Within GGA-PBEsol, zinc-blende CdS [F-43m] (remark: without LO-TO splitting) is found to have an ω_max(Γ) of 235 cm⁻¹. In the lab, CdS (F-43m) shows a highest zone-centre phonon of 246 cm⁻¹ (film, 4.1 nm, 100 K, in situ resonant Raman). Within optB88-vdW, O2 Pb1 V1 [R-3m, no. 166] (+2% uniaxial strain along [11-20]) is found to have a D(E) averaged from about 0.2 eV below to about 0.2 eV above EF of 0.832 states/eV per atom, a ⟨vF⟩ of 2.390 10⁵ m/s, a spin polarization near EF of 89.21 % and a maximum local spin moment of 1.669 Bohr magnetons. Ni5 Pt1 [P-6m2, no. 187] was studied in GGA-PBEsol (remark: without LO-TO splitting), where its ω_max(Γ) equals 295 cm⁻¹. Ga2 In2 N1 Sb3 [P3m1, no. 156] was studied in LDA, where its average volume per atom equals 25.8 Å³ per atom. Within r²SCAN, As1 Ga4 N1 P2 [Pmm2, no. 25] is found to have a crystallographic density Dx of 4.891 g/cm³, a mean nearest-neighbour (NN) spacing of 2.175 angstrom, a lattice parameter a of 3.727 angstrom, a b-axis length of 7.523 angstrom, a c lattice constant of 5.204 angstrom and an average distance between each Ga atom and its closest neighbour of 2.101 angstrom. P2 S1 Se3 Zr4 [Pm, no. 6] was studied in LDA (remark: doubtful), where its D(E) averaged from about 0.2 eV below to about 0.2 eV above EF equals 0.377 states/eV per atom. Cu1 Sr1 [Cmcm, no. 63] was studied in r²SCAN+D4, where its theoretical bandgap energy equals 0.00 eV. TaGe2 [P4/nmm] was studied in rSCAN, where its enthalpy of formation equals -0.14 eV/atom. Within GGA-PBEsol, rutile-type RuO2 (+1.5% uniaxial strain along [100]) is found to have a ρ(300 K) of 40.1 micro-ohm cm. As measured, unstrained RuO2 (rutile, P42/mnm) has a resistivity of 35 μΩ cm (single crystal, 295 K). Within HSE, In7 Sn2 [P-31m, no. 162] (+0.8% biaxial strain in the (11-20) plane) is found to have a strain energy of 0.626 meV/atom and an average of the two in-plane principal stresses (tension taken as positive) of 0.568 GPa. Within PET-OMat-S (machine-learned potential), In2Ga3BAs6 [Pmm2] is found to have a θD from the mean sound velocity of 294.9 K. Within HSE, Ag3 Al5 [P-6m2, no. 187] (remark: doubtful) is found to have a D(E) averaged from about 0.2 eV below to about 0.2 eV above EF of 0.280 states/eV per atom. Mg2CdTe2Se [Cmc21] was studied in GGA-PBEsol, where its bulk modulus equals 41 GPa. Mo7 Ta1 [P4/mmm, no. 123] was studied in GGA-PBEsol, where its ρ(300 K) equals 7.0 micro-ohm cm. FePtNi2N [P4/mmm] was studied in LDA (remark: not the ground state), where its D(E) averaged from about 0.4 eV below to about 0.4 eV above EF equals 1.151 states/eV per atom and its maximum local spin moment equals 2.341 Bohr magnetons. PSeCl [R3m] was studied in PET-OMAD-S+D3(BJ) (machine-learned potential), where its elastic modulus C44 equals 12.47 GPa and its polycrystalline Poisson's ratio ν (Hill average) equals 0.271.